Calculations on Hf2S (P63/mmc) with GGA-PBE yield a mean atomic volume of 19.5 Å3/atom. With GGA-PBEsol, we obtain for cubic aluminum monophosphide a mean atomic volume of 20.4 Å3/atom. Calculations on RuCoIrNiSi8 (P2/m) with GGA-PBE yield a mean atomic volume of 14.2 Å3/atom. With GGA-PBE, we obtain for In₂GaAlAsN₃ (Pm, No. 6) a mean atomic volume of 16.1 Å3/atom. With GGA-PBEsol, we obtain for InGaTe2 (I222) a mean atomic volume of 28.5 Å3/atom. When NaInTe2 (I4/mcm) is measured, the volume is 31.53 Å³/atom (diffraction). Calculations on NaInTe2 (I4/mcm) with GGA-PBEsol yield a mean atomic volume of 30.1 Å3/atom. Calculations on scandium orthoniobate (I4₁/a, No. 88) with MACE-MPA-0 (machine-learned potential) yield a mean atomic volume of 11.4 Å3/atom. Calculations on Pd3Pt2NiGe3 (Pm) with GGA-PBEsol yield a mean atomic volume of 14.4 Å3/atom. Calculations on ordered PbTe₀.₂₅Se₀.₇₅ (Pm-3m, No. 221) with MACE-MPA-0 (machine-learned potential) yield a mean atomic volume of 31.7 Å3/atom. Calculations on ordered Al₀.₂₅Ga₀.₇₅Te₀.₂₅Se₀.₂₅S₀.₅ (P1, No. 1) with DFT-LDA yield a mean atomic volume of 24.8 Å3/atom. Measurements on AlSb (F-43m) find a volume of 28.86 Å³/atom (diffraction). Calculations on aluminium antimonide (F-43m, No. 216) with PET-OMat-S (machine-learned potential) yield a mean atomic volume of 30.2 Å3/atom. With PBE+D3(BJ), we obtain for TiSn₂Se₆ (C2/m, No. 12) a mean atomic volume of 24.0 Å3/atom. Calculations on ordered Hf₀.₂₅Ti₀.₇₅ (Imm2, No. 44) with PET-MAD-S 1.6 (machine-learned potential) yield a mean atomic volume of 18.8 Å3/atom. When TlPbI3 (Cmcm) is measured, the volume is 40.81 Å³/atom (diffraction). With PET-MAD-S 1.6 (machine-learned potential), we obtain for TlPbI3 (Cmcm) a mean atomic volume of 42.2 Å3/atom. Experimentally, BaRuO3 (R-3m) has a volume of 13.78 Å³/atom (diffraction). Calculations on cubic perovskite barium ruthenium trioxide with MACE-MPA-0 (machine-learned potential) yield a mean atomic volume of 13.4 Å3/atom. With r²SCAN, we obtain for Zn2Hg2S3Se (Pmm2) a mean atomic volume of 23.4 Å3/atom. Calculations on CuAl₄ (Immm, No. 71) with DFT-LDA yield a mean atomic volume of 14.5 Å3/atom. Measurements on GaPO4 (P3121) find a volume of 12.60 Å³/atom (173 K, diffraction). Calculations on gallium(III) phosphate (I-4, No. 82) with GGA-PBEsol yield a mean atomic volume of 15.1 Å3/atom. Calculations on Ga₅AlSb₂As₄ (P1, No. 1) with r²SCAN yield a mean atomic volume of 24.7 Å3/atom. Calculations on HfC (P63/mmc) with GGA-PBE yield a mean atomic volume of 14.9 Å3/atom. With GGA-PBEsol, we obtain for FeTeS (Pmn2₁, No. 31) a mean atomic volume of 16.6 Å3/atom. Calculations on SrMn2P2 (P-3m1) with MACE-MPA-0 (machine-learned potential) yield a mean atomic volume of 18.3 Å3/atom. In the lab, MgLa2TiO6 (P21/c) shows a volume of 12.10 Å³/atom (diffraction). Calculations on MgLa₂TiO₆ (P2₁/c, No. 14) with SevenNet-0 (machine-learned potential) yield a mean atomic volume of 12.5 Å3/atom. With GGA-PBEsol, we obtain for ScTaO4 (I-4m2) a mean atomic volume of 13.1 Å3/atom.